GaAl4PAs4 in R3m by r²SCAN -> ρ 3.777 g cm⁻³, nearest-neighbor distance averaged over all atoms 2.429 Å, unit-cell edge length a 3.984 Å, lattice constant c 48.78 Å, ⟨d⟩ from the Ga site to its 4 NNs 2.449 Å
cubic Na3SbSe4 by PBEsol -> ρ 4.133 g cm⁻³, nearest-neighbor distance averaged over all atoms 2.708 Å, unit-cell edge length a 7.412 Å, mean first-shell distance at the Se site 2.505 Å [experimental value: a = 7.48 Å (powder XRD)]
InSbTe3 in Cm by r²SCAN+D3(BJ) -> ρ 6.343 g cm⁻³, nearest-neighbor distance averaged over all atoms 2.965 Å
BiAlBa6Sb in P-6 by r²SCAN -> ρ 4.978 g cm⁻³, nearest-neighbor distance averaged over all atoms 3.607 Å, unit-cell edge length a 9.204 Å, lattice constant c 5.372 Å, ⟨d⟩ from the Al site to its 9 NNs 3.666 Å
MgSiBi2 in P4/mmm by r²SCAN -> ρ 7.739 g cm⁻³, nearest-neighbor distance averaged over all atoms 3.212 Å, unit-cell edge length a 3.901 Å, lattice constant c 6.632 Å, ⟨d⟩ from the Si site to its 10 NNs 3.227 Å
CrCoTlO6 in P312 by r²SCAN -> ρ 7.008 g cm⁻³, unit-cell edge length a 4.898 Å, lattice constant c 4.691 Å, ⟨d⟩ from the Co site to its 6 NNs 1.853 Å
RhW5 in P4/mmm by r²SCAN -> ρ 18.07 g cm⁻³, nearest-neighbor distance averaged over all atoms 2.716 Å, unit-cell edge length a 3.175 Å, lattice constant c 9.319 Å, mean first-shell distance at the W site 2.849 Å
ScTaMo4 in C2/m by r²SCAN -> ρ 10.06 g cm⁻³, nearest-neighbor distance averaged over all atoms 2.725 Å, unit-cell edge length a 10.37 Å, unit-cell edge length b 3.183 Å, lattice constant c 6.407 Å, cell angle beta (conventional cell) 107.9 °
SnAg4La5 in P4/mmm by r²SCAN -> ρ 7.295 g cm⁻³, nearest-neighbor distance averaged over all atoms 3.310 Å, unit-cell edge length a 3.818 Å, lattice constant c 19.43 Å, ⟨d⟩ from the Sn site to its 8 NNs 3.389 Å
SnGa3Ag2Zr2 in Fmmm by r²SCAN -> ρ 8.175 g cm⁻³, nearest-neighbor distance averaged over all atoms 2.927 Å, unit-cell edge length a 8.073 Å, unit-cell edge length b 8.479 Å, lattice constant c 8.617 Å, ⟨d⟩ from the Ga site to its 12 NNs 2.967 Å
RuCe2LiO6 in C2/m by PBEsol -> ρ 7.112 g cm⁻³, nearest-neighbor distance averaged over all atoms 2.026 Å, unit-cell edge length a 9.509 Å, unit-cell edge length b 5.294 Å, lattice constant c 5.487 Å, cell angle beta (conventional cell) 125.1 °
RbTlLi2Cd2Te4 in C222 by PBEsol -> ρ 5.785 g cm⁻³, nearest-neighbor distance averaged over all atoms 3.012 Å, unit-cell edge length a 6.323 Å, unit-cell edge length b 14.92 Å, lattice constant c 6.322 Å, ⟨d⟩ from the Tl site to its 8 NNs 3.737 Å
Ga2AlZnBa in Imm2 by r²SCAN -> ρ 5.538 g cm⁻³, nearest-neighbor distance averaged over all atoms 2.798 Å, unit-cell edge length a 4.433 Å, unit-cell edge length b 4.445 Å, lattice constant c 11.23 Å, ⟨d⟩ from the Al site to its 4 NNs 2.667 Å
CoPO in P213 by r²SCAN -> ρ 5.606 g cm⁻³, nearest-neighbor distance averaged over all atoms 1.803 Å, unit-cell edge length a 5.007 Å, ⟨d⟩ from the O site to its 4 NNs 2.003 Å
SnIn3Pt4 in I4/mmm by PBEsol -> ρ 14.61 g cm⁻³, nearest-neighbor distance averaged over all atoms 2.836 Å, unit-cell edge length a 4.654 Å, lattice constant c 13.05 Å, ⟨d⟩ from the Sn site to its 8 NNs 2.843 Å
InFeLa2 in P4/mmm by PBEsol -> ρ 7.492 g cm⁻³, nearest-neighbor distance averaged over all atoms 3.079 Å, unit-cell edge length a 3.427 Å, lattice constant c 8.463 Å, ⟨d⟩ from the La site to its 13 NNs 3.306 Å